Computed values

| crystal | space group | case | functional | remark | result | observed |
|---|---|---|---|---|---|---|
| Ti₂Co₂Ni₂GaAl | P4̄m2 | neutral Al vacancy, 32-site supercell | DFT-r2SCAN | - | near-Fermi-level density of states (DOS, window half-width ≈ 0.4 eV) 0.345 states/eV per atom; spin polarization near the Fermi level 57.43 %; total magnetic moment per cell 13 μB; maximum local spin moment 1.371 μB | - |
| ScNbSi | I4/mmm | - | DFT-r2SCAN | - | near-Fermi-level density of states (DOS, window half-width ≈ 0.4 eV) 0.840 states/eV per atom | - |
| Sn3Ge3Si | Cm | neutral Si vacancy (next to 1 Ge, 1 Si and 2 Sn), 42-atom cell | rev-vdW-DF2 | doubtful: a label or description may not fit the structure that was computed | near-Fermi-level density of states (DOS, window half-width ≈ 0.4 eV) 0.211 states/eV per atom | - |
| Nb5PdSe8 | Pm | far pair | HISS | - | near-Fermi-level density of states (DOS, window half-width ≈ 0.4 eV) 0.248 states/eV per atom | - |
| Y₆RhZn | C2/m | neutral Zn vacancy, 32-site supercell | DFT-r2SCAN | - | near-Fermi-level density of states (DOS, window half-width ≈ 0.4 eV) 1.180 states/eV per atom | - |
| NbNi₂Te₂Se | P1̄ | - | r²SCAN+rVV10 | - | near-Fermi-level density of states (DOS, window half-width ≈ 0.4 eV) 0.556 states/eV per atom | - |
| Zr₂TiAl | Fm3̄m | - | DFT (LDA) | - | near-Fermi-level density of states (DOS, window half-width ≈ 0.4 eV) 1.428 states/eV per atom; spin polarization near the Fermi level 1.20 %; maximum local spin moment 0.679 μB | - |
| Ta₅WC₆ | C2/m | N incorporated on the C sublattice (next to 4 Ta and 2 W), 1 out of 18 | r²SCAN+SOC | - | near-Fermi-level density of states (DOS, window half-width ≈ 0.4 eV) 0.323 states/eV per atom | - |
| Ca₂Pt₇GaSi₃ | I4̄m2 | Bi incorporated on the Si sublattice (5-fold site), 1 out of 6 | optB88-vdW | - | near-Fermi-level density of states (DOS, window half-width ≈ 0.4 eV) 0.339 states/eV per atom | - |
| paramelaconite (Cu₄O₃) | - | Be incorporated on the Cu sublattice (4-fold site), dopant: Be, 12.5% | DFT-HSE06 | - | near-Fermi-level density of states (DOS, window half-width ≈ 0.4 eV) 0.000 states/eV per atom; total magnetic moment per cell 3 μB; maximum local spin moment 0.727 μB | - |
| Ti6IrPd | Pm-3 | neutral Pd vacancy, 32-atom cell | DFT-HSE06 | - | near-Fermi-level density of states (DOS, window half-width ≈ 0.4 eV) 0.949 states/eV per atom | - |
| In₅AlN₃As₃ | Cm | Se incorporated on the As sublattice (site 2 of 3), 1 out of 9 | mBEEF | - | near-Fermi-level density of states (DOS, window half-width ≈ 0.4 eV) 0.085 states/eV per atom | - |
| TiMo2VS8 | P3m1 | - | rVV10 | - | near-Fermi-level density of states (DOS, window half-width ≈ 0.4 eV) 0.255 states/eV per atom; spin polarization near the Fermi level -19.75 %; maximum local spin moment 0.816 μB | - |
| Fe₃Ga | I4/mmm | - | DFT (LDA) | - | near-Fermi-level density of states (DOS, window half-width ≈ 0.4 eV) 1.132 states/eV per atom; spin polarization near the Fermi level -11.30 %; maximum local spin moment 2.294 μB | Fe3Ga (Fm-3m): ordered moment 1.7 μB (for Fe) |
| Ti₈N₄O | P4̄m2 | neutral interstitial N, 26-site supercell | SCAN | - | near-Fermi-level density of states (DOS, window half-width ≈ 0.4 eV) 0.541 states/eV per atom | - |
| TiAl (titanium aluminide) | Pmma | Hf incorporated on the Ti sublattice (next to 6 Al and 6 Ti), 1 out of 16 | optB86b-vdW | - | near-Fermi-level density of states (DOS, window half-width ≈ 0.4 eV) 0.997 states/eV per atom | - |
| Cu₃Sn | P6₃/mmc | In incorporated on the Cu sublattice, 1 out of 18 | r²SCAN+SOC | - | near-Fermi-level density of states (DOS, window half-width ≈ 0.4 eV) 0.234 states/eV per atom | - |
| Au₈Cu₄Bi | C2/m | neutral Au vacancy (site 1 of 4), 26-site supercell | r²SCAN+SOC | - | near-Fermi-level density of states (DOS, window half-width ≈ 0.4 eV) 0.343 states/eV per atom | - |
| VIr₄Ga₃ | C2/m | Cd incorporated on the Ga sublattice (next to 8 Ir and 4 V), 1 out of 12 | OFR2 | - | near-Fermi-level density of states (DOS, window half-width ≈ 0.4 eV) 0.440 states/eV per atom; total magnetic moment per cell 0.010 μB; maximum local spin moment 0.003 μB | - |
| Si11C | P3m1 | - | GFN1-xTB (tight binding) | - | near-Fermi-level density of states (DOS, window half-width ≈ 0.4 eV) 0.097 states/eV per atom | - |
| Ba₂Pt₅Au₅ | Pmmm | Ca incorporated on the Ba sublattice (next to 6 Au and 12 Pt), 1 out of 4 | AM05 | - | near-Fermi-level density of states (DOS, window half-width ≈ 0.4 eV) 0.472 states/eV per atom | - |
| Nb₂W₂S₅Se₃ | P1 | Sb incorporated on the Se sublattice (site 3 of 3), 1 out of 6 | DFT-HSE06 | - | near-Fermi-level density of states (DOS, window half-width ≈ 0.4 eV) 0.425 states/eV per atom | - |
| Lu4NO3 | Pm-3m | - | SOGGA | - | near-Fermi-level density of states (DOS, window half-width ≈ 0.4 eV) 0.309 states/eV per atom | - |
| Zr₅Te₆ | P3̄m1 | Y incorporated on the Zr sublattice (site 1 of 4), 1 out of 15 | r²SCAN+SOC | - | near-Fermi-level density of states (DOS, window half-width ≈ 0.4 eV) 0.604 states/eV per atom | - |
| NbNi₂ | I4/mmm | neutral Ni antisite on the Nb site, 27-site supercell | DFT-HSE06 | - | near-Fermi-level density of states (DOS, window half-width ≈ 0.4 eV) 0.438 states/eV per atom | - |
| YAlSi | I4₁md | neutral interstitial Ar, 30-site supercell | DFT-PBEsol | - | near-Fermi-level density of states (DOS, window half-width ≈ 0.4 eV) 0.332 states/eV per atom | - |
| Ru₅Si₃ | P6₃/mcm | neutral Si antisite on the Ru site (14-fold site), 32-site supercell | DFT-r2SCAN | - | near-Fermi-level density of states (DOS, window half-width ≈ 0.4 eV) 0.565 states/eV per atom | - |
| V₃Te₂ | I4/mmm | S incorporated on the Te sublattice, 1 out of 10 | HSE06+D3(BJ) | - | near-Fermi-level density of states (DOS, window half-width ≈ 0.4 eV) 0.539 states/eV per atom | - |
| B19 TiPd | Pmma | Co incorporated on the Pd sublattice, dopant: Co, 12.5% | DFT-r2SCAN | - | near-Fermi-level density of states (DOS, window half-width ≈ 0.4 eV) 1.032 states/eV per atom | - |
| A15 Nb₃Rh | - | Sb incorporated on the Rh sublattice, 1 out of 8 | DFT-HSE06 | - | near-Fermi-level density of states (DOS, window half-width ≈ 0.4 eV) 0.589 states/eV per atom | - |
| MgY8S4 | C2/m | neutral C interstitial, 26-atom cell | SG4 | - | near-Fermi-level density of states (DOS, window half-width ≈ 0.4 eV) 0.705 states/eV per atom | - |
| 4Hb-tantalum diselenide | - | Sc incorporated on the Ta sublattice (site 1 of 2), 1 out of 16 | r²SCAN+D3(BJ) | doubtful: the cells may differ in a second way, such as a distortion that only some of them made, so their differences needn't come from the stated change | near-Fermi-level density of states (DOS, window half-width ≈ 0.4 eV) 0.473 states/eV per atom | - |